Calculations on MgZn$_{2}$O$_{3}$(1 0 0) surface (Cmc2$_{1}$) with DFT-r2SCAN yield a γ$_{surf}$ of 1.19 J m⁻². Calculations on delafossite copper gallium oxide (R$\bar{3}$m) (temperature: 300) with DFT-r2SCAN yield a lattice thermal conductivity along the c axis at 300 K (BTE, r2SCAN) of 41.99 W/(m K). With DFT-r2SCAN, we obtain for copper niobate (CuNb$_{2}$O$_{6}$) (I222) a magnetization M of 0.00 μB per atom. With DFT-r2SCAN, we obtain for MgSnAsP (I212121) an ion-clamped dielectric constant (r²SCAN) of 8.83. With DFT-r2SCAN, we obtain for PbCu$_{3}$Ti$_{2}$O$_{7}$(11$\bar{2}$2) surface (P6$_{3}$/mcm) (remark: perhaps lowered by a distortion) a γ$_{surf}$ of 0.28 J m⁻². When CuSeO3 (Pnma) is measured, the saturation moment per atom is 0.14 μB (powder, magnetometry). With r2SCAN+U, we obtain for copper(II) selenite (CuSeO$_{3}$) (Pbca) a magnetization M of 0.00 μB per atom. With r2SCAN+rVV10, we obtain for Pd$_{2}$Pb$_{5}$Te$_{2}$(10$\bar{1}$7) surface (R$\bar{3}$m) an electron work function of 4.19 eV. With DFT-r2SCAN, we obtain for C15 Laves phase BaPd2 (Fd-3m) a calculated band gap of 0.00 eV.